Task: estimate the PBE+D3(BJ) result for tetradymite-type Sb₂SeTe₂ in R3̄m, rhombohedral (-0.8% biaxial strain in the (0001) plane).
Answer: εzz (z normal to the (0001) plane) 0.840 %

Task: estimate the PBE+U result for Cs₃Rb₃CoO₄ in P6₃mc, hexagonal.
Answer: a-axis lattice constant 9.440 angstrom and lattice parameter c 7.193 angstrom

Task: estimate the DFT-PBEsol result for B2 CuZr (+2% biaxial strain in the (111) plane, other dimensions held).
Answer: ⟨dNN⟩ 2.794 angstrom, shortest center-to-vertex distance in the Cu coordination polyhedron 2.794 angstrom and maximum distance from Cu to its first-shell neighbors 2.844 angstrom

Task: estimate the DFT (LDA) result for LaLuAl₂O₆ in I4̄2m, tetragonal.
Answer: E_form -3.6 eV per atom

Measurements on unstrained SnO (P4/nmm) find a = 3.802, c = 4.836 Å (diffraction). Measurements on unstrained SnO (tetragonal, P4/nmm) find a density of 6.446 g/cm³.
Q: What does PBE+D3(BJ) give for tetragonal SnO (-1.5% biaxial strain in the (001) plane)?
A: The a-axis lattice constant is 3.781 angstrom, the lattice parameter c is 4.789 angstrom, the theoretical density is 6.536 g/cc, the ⟨dNN⟩ is 2.229 angstrom, the shortest center-to-vertex distance in the O coordination polyhedron is 2.229 angstrom and the maximum distance from O to its first-shell neighbors is 2.229 angstrom.

Q: What does DFT-PBEsol give for NaZnP in P4/nmm (-1.5% uniaxial strain along [001])?
A: The lowest zone-center optical phonon frequency (negative if imaginary) is 108.3 cm^-1.

Measurements on CoF2 (P42/mnm) find a volume of 11.69 Å³/atom (diffraction).
Task: estimate the PBE+U result for rutile-type CoF₂.
Answer: V/N 12 A^3/atom

As measured, Li2CdSnS4 (Pmn21) has a volume of 22.48 Å³/atom (296 K, diffraction).
Q: What does DFT-PBEsol give for Li₂CdSnS₄ in I4̄2m, tetragonal?
A: The V/N is 22 A^3/atom.

Q: What does DFT-PBE give for TiZr₂VN₄ in P4mm, tetragonal?
A: The mean density of states in a window of roughly ±0.2 eV centred on EF is 0.572 states/eV per atom, the spin polarization near EF is 28.18 % and the maximum spin magnetic moment on a single atom is 1.191 μ_B.

Q: What does DFT-PBE give for Cu4SSe in Amm2?
A: The V/N is 18 A^3/atom.

Task: estimate the DFT (LDA) result for ordered Mg₀.₅Zn₀.₅O in P3m1, trigonal.
Answer: energy relative to the Cm phase 1.57 meV/atom

Task: estimate the hybrid DFT (HSE06) result for SrTiO₃ in P4mm, tetragonal (+0.8% biaxial strain in the (001) plane) (remark: doubtful: it includes the strain energy of another functional's geometry).
Answer: strain energy 1.072 meV/atom